Computed values

Calculations on tetragonal MgAg$_{2}$SiTe$_{4}$ (space group I$\bar{4}$2m) with PBEsol yield a volume of 30.4 Å³/atom.
Calculations on rhombohedral GeSi$_{6}$C$_{7}$ (space group R3m) with PET-OMAD-S (machine-learned potential) yield a volume of 10.6 Å³/atom.
With LDA, we obtain for trigonal YKSe$_{2}$ (space group P$\bar{3}$m1) a volume of 27.3 Å³/atom.
Calculations on trigonal SnMoS$_{3}$Te (space group P3m1) (under 4 GPa) with optB88-vdW yield a volume of 21.7 Å³/atom.
Calculations on tetragonal IrPdGe$_{4}$ (space group P4/mmm) with MACE-MPA-0 (machine-learned potential) yield a volume of 18.1 Å³/atom.
With HSE06, we obtain for trigonal Hf$_{2}$CN$_{4}$ (space group P$\bar{3}$m1) a volume of 12.3 Å³/atom.
Calculations on Heusler MnIr2Al (space group Fm-3m) with PBEsol yield a volume of 13.4 Å³/atom.
Calculations on tetragonal SrO (space group P4$_{2}$/mnm) with r2SCAN+SOC yield a volume of 22.6 Å³/atom. As measured, SrO (Fm-3m) has a volume of 14.99 Å³/atom (diffraction).
With r2SCAN+rVV10+SOC, we obtain for monoclinic InGeI$_{2}$Br (space group Cm) a volume of 34.8 Å³/atom.
Calculations on monoclinic Al$_{2}$Ga$_{2}$TeSe$_{2}$S (space group Pm) with rVV10 yield a volume of 26.6 Å³/atom.
Calculations on tetragonal Lu$_{2}$AgO$_{2}$ (space group I4/mmm) with r2SCAN yield a volume of 16.9 Å³/atom.
With rVV10, we obtain for Br2ICl (space group C2/m) (remark: doubtful: it relaxed to a cell whose proportions differ from the given one's by over 8%) a volume of 32.4 Å³/atom.
With r2SCAN, we obtain for tetragonal LaScAs (space group P4/nmm) a volume of 25.0 Å³/atom.
Calculations on β-brass (ZnCu) with LDA yield a volume of 11.9 Å³/atom. Measurements on ZnCu (Pm-3m) find a volume of 12.77 Å³/atom (diffraction).
Calculations on infinite-layer LaNiO$_{2}$ ((001) plane strained biaxially by -1.6%) with PET-OMat-S (machine-learned potential) yield a volume of 13.1 Å³/atom.
Calculations on monoclinic Ba$_{4}$PI$_{4}$Br (space group C2/m) with PBEsol yield a volume of 44.1 Å³/atom.
Calculations on Mn2FeSi (space group F-43m) with HSE06 (remark: not the ground state; doubtful) yield a volume of 14.1 Å³/atom.
Calculations on tetragonal AgAlS$_{2}$ (space group P$\bar{4}$m2) with TM yield a volume of 20.8 Å³/atom. Measurements on AgAlS2 (P3m1) find a volume of 18.14 Å³/atom (diffraction).
Calculations on monoclinic PtSBr$_{2}$ (space group P2$_{1}$/m) ((100) plane strained biaxially by -2%) with r2SCAN+rVV10 yield a volume of 24.4 Å³/atom.
Calculations on monoclinic Au$_{2}$S (space group P2$_{1}$/m) with PBEsol yield a volume of 20.6 Å³/atom. Experiment gives Au2S (Pn-3m) a volume of 21.09 Å³/atom (diffraction).
With CHGNet 0.3.0 (machine-learned potential), we obtain for tetragonal Na$_{2}$Fe$_{2}$OTe$_{2}$ (space group I4/mmm) a volume of 20.7 Å³/atom.
Calculations on trigonal ZrPt$_{3}$S$_{8}$ (space group P$\bar{3}$m1) with rVV10 yield a volume of 20.1 Å³/atom.
Calculations on Ca4Mg2SbAsBi2 (space group Cm) with PBEsol yield a volume of 28.2 Å³/atom.
With BLYP, we obtain for tetragonal ZnPbTe$_{2}$ (space group P$\bar{4}$m2) a volume of 41.0 Å³/atom.